Crystal & Space group & Theory & Result & experimental value \\
\hline
Ni2BaSi2 & Cmcm, orthorhombic & DFT (r2SCAN) & hyperbolic window width ΔE 0.00 eV; CIELAB chroma C*ab 5; perceptual lightness L* 73; a* (CIE 1976 L*a*b*) 1; CIE b* 5; lowest plasma energy Ep over electric-field directions 2.92 eV & - \\
HfBeSi & P63/mmc & DFT (PBEsol) & cell volume per atom 13.8 A^3/atom & - \\
CuHfSi2 & P4/nmm, tetragonal & linear response in r2SCAN & λep 0.38 & - \\
MnCl3 & R3, rhombohedral & r2SCAN+rVV10 & cell volume per atom 22.8 A^3/atom & - \\
Th3Pt4Sb4 & I-42m & r2SCAN+rVV10 & theoretical Kane energy EP of the lowest direct interband transition 5.99 eV; theoretical absorption onset offset E_onset − Eg 0.32 eV & - \\
CuScP2 & P21/m, monoclinic & DFT (r2SCAN) & cell volume per atom 15.1 A^3/atom & - \\
CaAg5P & P4/nmm & DFT (r2SCAN) & line resistivity at 8 nm linewidth and 300 K (square cross-section, r2SCAN) 27.2 uOhm cm & - \\
Cd4SrRb4O7 & C2/c, monoclinic & DFT (r2SCAN) & formation energy from the elements -1.45 eV per atom & - \\
WO3 & P31m & at 0 K, r2SCAN & largest component of the clamped Pockels tensor 22.82 pm/V; maximum n³r (clamped) 221.9 pm/V; clamped (n³r/ε)_max with ε along the field 17.76 pm/V & - \\
NiYP & P-6m2, hexagonal & r2SCAN, for the best-conducting or the mean polarisation & lowest plasmon energy (best-conducting or mean polarization) 16.99 eV & - \\
Al2CdSiAs4 & I-42m, tetragonal & r2SCAN+rVV10 & theoretical band gap 1.77 eV & - \\
CaB6N6H2 & P3, trigonal & r2SCAN+rVV10 & cell volume per atom 11.0 A^3/atom & - \\
orthorhombic ZrCaO3 & Pnma, orthorhombic & DFT (PBEsol) & cell volume per atom 12.7 A^3/atom & volume = 12.87 Å³/atom (diffraction) \\
BaSrGa2 & Amm2 & linear response in PBEsol & λep 1.08 & - \\
AuBeC2N3 & Pmmn, orthorhombic & r2SCAN+rVV10 & formation energy from the elements 0.17 eV per atom & - \\
GaPd3 & Pm-3m, cubic & DFT (LDA) & density ρ 11.56 g cm⁻³; Fermi-level density of states 0.90 per eV per atom & - \\